[hybrid DFT (HSE06)] orthorhombic Pt₃Ge₂ (Cmcm): computed bandgap energy = 0.00 eV
[HSE06+D3(BJ)] trigonal Zr₃SeTe₅ (P3m1), +1.6% biaxial strain in the (0001) plane: computed bandgap energy = 0.00 eV
[DFT-PBEsol] tetragonal CdHg₂ZnTe₄ (P4̄m2), +2% biaxial strain in the (110) plane, other dimensions held: computed bandgap energy = 0.00 eV
[PBEsol+D3(BJ)-ATM] zincblende magnesium telluride, +2% uniaxial strain along [001]: computed bandgap energy = 2.45 eV [measured: unstrained MgTe (F-43m): band gap = 3.6 eV]
[hybrid DFT (HSE06)] SnAg4In3 (P-6m2): computed bandgap energy = 0.00 eV
[BLYP+D3] orthorhombic BaSi₆N₈O (Imm2): computed bandgap energy = 4.34 eV
[DFT (r2SCAN)] monoclinic Cs₃RbBr₈ (Cm): computed bandgap energy = 2.19 eV
[hybrid DFT (HSE06)] tetragonal TaZnAg (P4/nmm): computed bandgap energy = 0.00 eV